Simulation summary

Within r2SCAN+rVV10, Mg3GeSe4 (space group I-42m) is found to have a volume of 27.3 A^3/atom.

Pt5Mg (space group P4/mmm) was studied in OFR2, where its volume equals 15.1 A^3/atom.

Within PBEsol, chromium diboride (space group P63/mmc) is found to have a volume of 7.7 A^3/atom. In the lab, CrB2 (P6/mmm) shows a volume of 7.82 Å³/atom (diffraction).

SrPdH4 (space group Immm) was studied in r2SCAN, where its volume equals 12.3 A^3/atom.

Within MACE-MPA-0 (machine-learned potential), PdNiO2 (space group R-3m) is found to have a volume of 11.4 A^3/atom.

Within vdW-DF3-opt2, BaPdCdGa (space group R3m) is found to have a volume of 26.0 A^3/atom.

wurtzite boron phosphide (+0.8% uniaxial strain along [11-20]) was studied in GFN1-xTB (tight binding), where its volume equals 12.1 A^3/atom. Measurements on unstrained BP (F-43m) find a volume of 11.68 Å³/atom (diffraction).

Within PBEsol, Mo6RuCo (space group Pm-3) is found to have a volume of 14.6 A^3/atom.

hcp ruthenium metal (space group P63/mmc) was studied in LDA, where its volume equals 13.1 A^3/atom. As measured, it has a volume of 13.55 Å³/atom (diffraction).

Within LDA, Zn5S4Te (space group I-4) is found to have a volume of 20.2 A^3/atom.

Within HSE06, LiZrSe2 (space group P-3m1) (-1.5% uniaxial strain along [0001]) is found to have a volume of 19.7 A^3/atom.

Within LDA, AuAl (space group P213) is found to have a volume of 16.1 A^3/atom.

Within r2SCAN, BaSr5Ni2O8 (space group C2) is found to have a volume of 16.0 A^3/atom.

Within HSE06, Ta2PdSi2 (space group Immm) is found to have a volume of 15.0 A^3/atom.

HfAuZn2 (space group F-43m) was studied in optB86b-vdW, where its volume equals 16.7 A^3/atom.

MgRh2NiC (space group P4/mmm) was studied in MS1, where its volume equals 12.3 A^3/atom.